{"compound": "Ca2 Na2 O10 Ta3", "space_group": "I4/mmm, tetragonal", "experiment": "volume 12.73 Å³/atom (diffraction)", "method": "DFT-r2SCAN", "atomic volume [Å³ per atom]": 13.0}